Computed values

Rb2ZnCdOSe2 in Cm by PBEsol → directionally averaged hole effective mass (harmonic mean) 0.552 mₑ, G_VRH 15.94 GPa, VRH Young's modulus 40.22 GPa, highest Γ-point phonon frequency of the simulation cell 604.8 cm⁻¹, alloy formation enthalpy from the C2/m parent compounds Rb2Cd2OSe2 and Rb2Zn2OSe2 7.882 meV per atom, ν_H 0.261
Y2OSeF2 in R-3m by r²SCAN+rVV10 → directionally averaged hole effective mass (harmonic mean) 0.700 mₑ
PbAg2SiS3Se in P1 by optPBE-vdW → directionally averaged hole effective mass (harmonic mean) 0.585 mₑ
TiSn2S3Se3 in P3m1 by r²SCAN+D3(BJ) → directionally averaged hole effective mass (harmonic mean) 0.220 mₑ
Ti2Si3C5 in P3m1 by r²SCAN-L (remark: doubtful) → directionally averaged hole effective mass (harmonic mean) 2.070 mₑ
BAl2P2As in P3m1 by PBEsol → directionally averaged hole effective mass (harmonic mean) 0.304 mₑ, G_VRH 51.18 GPa, VRH Young's modulus 129.6 GPa, elastic stiffness coefficient c11 153.3 GPa, elastic stiffness coefficient c12 52.67 GPa
Pb6SSe5 in C2/m by SCAN+rVV10 (remark: doubtful) → directionally averaged hole effective mass (harmonic mean) 0.119 mₑ
MgAl2Te4 in R-3m by rev-vdW-DF2 → directionally averaged hole effective mass (harmonic mean) 1.005 mₑ, G_VRH 14.72 GPa, VRH Young's modulus 37.50 GPa, elastic stiffness coefficient c11 63.20 GPa, elastic stiffness coefficient c12 24.92 GPa
kesterite-type Cu2MnGeS4 by HISS → directionally averaged hole effective mass (harmonic mean) 0.634 mₑ, maximum atom-resolved spin moment 4.491 μ_B [lab value: Cu2MnGeS4 (Pmn21): ordered moment 4.3 μB (for Mn, neutron diffraction)]
VCr3S6 in R-3 by r²SCAN+rVV10 (remark: not the ground state) → directionally averaged hole effective mass (harmonic mean) 1.005 mₑ, maximum atom-resolved spin moment 2.918 μ_B
Rb2SrO2 in P-3m1 by r²SCAN (remark: doubtful) → directionally averaged hole effective mass (harmonic mean) 1.101 mₑ
CaMg2P2 in P-3m1 by PBEsol → directionally averaged hole effective mass (harmonic mean) 0.326 mₑ, G_VRH 43.80 GPa, VRH Young's modulus 105.6 GPa, elastic stiffness coefficient c11 122.6 GPa, elastic stiffness coefficient c12 39.45 GPa